Simulation summary

Calculations on the sodium sulfide Na2S (P63/mmc) (at 2 gigapascals) with HSE06@PBE yield a calculated smallest direct gap of 2.849 eV. With WC, we obtain for the zinc thallium gallium oxide ZnTlGaO4 (R3m) (at 4.5 gigapascals) (remark: doubtful) a hole mass (harmonic mean over directions) of 1.880 m_e. With PET-OMat-S (machine-learned potential), we obtain for hexagonal Na3Sb (P63/mmc) (ε_[1-100] = +3%, uniaxial) an energy relative to the unstrained cell of 2.398 meV/atom and a uniaxial stress, positive in tension of 0.797 GPa. Calculations on InGa3O6 (Cm) (+1.5% uniaxial strain along [010]) with PBE yield a longest distance from O to its first shell of neighbours of 2.233 Å and a mean transverse strain of -0.448 %. With PBEsol, we obtain for the vanadium niobium carbide VNbC2 (Fd-3m) a volume of 9.9 Å³/atom. Calculations on Cd3Bi2S2Cl8 (C2/m) with PBE+D3 (remark: doubtful: it includes the strain energy of another functional's geometry) yield a formation energy of -0.98 eV/atom. With PBEsol, we obtain for HfSiC2 (P63mc) (at 2.5 gigapascals) a volume of 12.8 Å³/atom. Calculations on ordered TiGa0.5Al0.5 (Pmmm) (-2% biaxial strain parallel to (001)) with PBE yield a density of states within about 0.2 eV of the Fermi level of 0.821 states/eV per atom, an energy relative to the unstrained cell of 9.654 meV/atom and a mean in-plane stress, positive in tension of -4.175 GPa. Calculations on the indium chromium platinum oxide In6Cr2PtO8 (R-3m) with PBE+U yield a net magnetic moment of 0.35 μB/atom. Calculations on CdHgZnTe3 (Imm2) (+3% biaxial strain in the (001) plane) with PBEsol (remark: doubtful: the gap is so narrow that the bands may be inverted) yield a mean electron effective mass of 0.02 m_e. With r2SCAN, we obtain for GeTi3C3Sn (P3m1) (remark: doubtful: it includes the strain energy of another functional's geometry) a formation energy of -0.11 eV/atom. Experiment gives unstrained AlSb (phase not stated) a band gap of 1.65 eV (77 K, indirect). With HSE06, we obtain for wurtzite AlSb (+1% biaxial strain parallel to (11-20)) a calculated band gap of 1.46 eV. With vdW-DF-C09, we obtain for Ca3AsSb (Pm-3m) a lowest optical phonon at the zone centre (negative if imaginary) of -52.49 cm⁻¹. As measured, CdTe (F-43m) has a volume of 34.01 Å³/atom (diffraction). With PBE, we obtain for zincblende CdTe (F-43m) a volume of 35.9 Å³/atom. Calculations on BaGaBO3F2 (P-62c) (at the lattice parameters of BaAlBO3F2) with PBEsol yield an elastic constant C33 of 108.0 GPa and an elastic constant C44 of 43.30 GPa. Calculations on ordered Mg0.5Cd0.25Zn0.25Se (Pm) with PBE yield a lowest optical phonon at the zone centre (negative if imaginary) of 41.90 cm⁻¹ and a mean electronic relative permittivity of 5.817.